First-principles data

NaZnF3 (Pnma), biaxial ε_∥ = +1.5%, (001) plane by DFT (PBEsol) → energy relative to the unstrained cell 1.947 meV/atom, mean in-plane stress, positive in tension 1.836 GPa
GaTe, 2D slab, in the GaSe lattice by MS2 → hole mass (harmonic mean over directions) 0.176 m_e
NbMoCo10 (R-3) by SevenNet-0 (machine-learned potential) → volume 11.7 Å³ per atom
Cd2SnSiO6 (R3), biaxial ε_∥ = -2.4%, (10-10) plane by DFT (PBEsol) → mean in-plane stress, positive in tension -6.187 GPa
wurtzite AlN by hybrid DFT (HSE06) → calculated band gap 5.40 eV [lab value: band gap 6.02 eV (298 K, direct)]
Al2SeS, 2D slab, +2% in-plane biaxial strain by DFT (PBEsol) (remark: without LO-TO splitting) → top optical phonon 464 cm⁻¹
K2ReF4Cl2 (P4/mmm) by DFT (r2SCAN) → spin polarisation near the Fermi level -2.44 %, largest spin moment on one atom 3.186 μB
KLiSe (P4/nmm), uniaxial strain ∥ [100]: -0.8% by DFT (PBE) → energy relative to the unstrained cell 0.134 meV/atom, uniaxial stress, positive in tension -0.335 GPa
Zn3SeTe2 (Imm2) by DFT (r2SCAN) → calculated smallest direct gap 1.594 eV
Li2Ni2SnO6 (Cmce) by PBE+U → energy of formation -1.65 eV per atom
Ga2AsSb (P-4m2), on the lattice of In2AsSb by PET-OMat-S (machine-learned potential) → shear modulus (Hill average) 23.00 GPa, Young's modulus (Hill average) 47.37 GPa, elastic constant C11 49.19 GPa, elastic constant C12 -2.45 GPa, elastic constant C13 4.19 GPa, elastic constant C33 40.90 GPa
Ir3NiSi8 (R-3m) by PET-OMat-S (machine-learned potential) → volume 15.1 Å³ per atom
ScYAl2O6 (I-42m) by DFT (PBE) → mean electron mass 1.07 electron masses
TiCoSi (P-62m), uniaxial strain ∥ [1-100]: +1% by DFT (PBEsol) → mean transverse strain -0.283 %
BaMg2Bi2 (P-3m1) by HSE06@PBE → calculated smallest direct gap 1.337 eV
HfMoSeTe3 (P3m1) by DFT (PBEsol) → density of states within about 0.2 eV of the Fermi level 0.304 states/eV per atom
TaGe2Sb (R3m) by DFT (LDA) → energy of formation 0.22 eV per atom
Sc2GaAl2N5 (R-3m), in the Sc2InAl2N5 lattice by DFT (PBEsol) → hole mass (harmonic mean over directions) 0.569 m_e
Ga2Al2P3As (Amm2), uniaxial strain ∥ [010]: -2.4% by CHGNet 0.3.0 (machine-learned potential) → volume 21.3 Å³ per atom
Ga5AlPAs5 (P3m1), uniaxial strain ∥ [1-100]: +0.5% by DFT (PBE) → mean transverse strain -0.104 %
TiSiC2 (P6_3mc) by PET-OMat-S (machine-learned potential) → volume 11.9 Å³ per atom
ScBiAl2O6 (R3), -0.8% uniaxial strain along [1-100] by DFT (PBE) → volume 10.7 Å³ per atom
Sn2GeSi (P3m1), uniaxial strain ∥ [0001]: +1% by LAK → density of states within about 0.2 eV of the Fermi level 0.195 states/eV per atom
Na2Bi2Te3Se (Imm2) by DFT (PBE) → energy of formation -0.53 eV per atom
LiOsO3 (R-3c) by DFT (PBE) → lattice constant a 5.147 Å, lattice constant c 13.22 Å, density 8.054 g/cm³, mean distance to the nearest neighbour 1.926 Å, shortest distance from O to its first shell of neighbours 1.917 Å, longest distance from O to its first shell of neighbours 1.963 Å [lab value: a = 5.064, c = 13.211 Å (300 K, neutron powder diffraction)]
Fe2Co4AgSi (R-3m) by DFT (PBEsol) → volume 11.3 Å³ per atom
Pb2SnZr3O9 (P-3m1) by DFT (PBE) (remark: doubtful: it includes the strain energy of another functional's geometry) → energy of formation -2.54 eV per atom
K4CrPtF12 (R-3m), biaxial ε_∥ = +1.5%, (0001) plane by DFT (PBE) → strain normal to the (0001) plane -1.349 %
W3Mo2Si10 (Fmmm), sheared by +2.4% between the [100] and [001] axes by optB88-vdW → density of states within about 0.4 eV of the Fermi level 0.119 states/eV per atom
defect chalcopyrite HgAl2Se4 (I-4), -3% biaxial strain in the (110) plane by DFT (PBEsol) → volume 24.4 Å³ per atom [lab value: unstrained HgAl2Se4 (I-4): volume 24.99 Å³/atom (diffraction)]
MgSiN2 (R3m), biaxial ε_∥ = -3%, (0001) plane by rSCAN → mean electron mass 0.40 electron masses
WMoN2 (P3m1), P = 6 GPa by DFT (PBE) → calculated band gap 0.00 eV